Computed values

hexagonal La2O3 [P-3m1] by DFT (PBEsol) -> average volume per atom 16.0 Å³ per atom [experimental value: La2O3 (Ia-3): volume = 18.62 Å³/atom (diffraction)]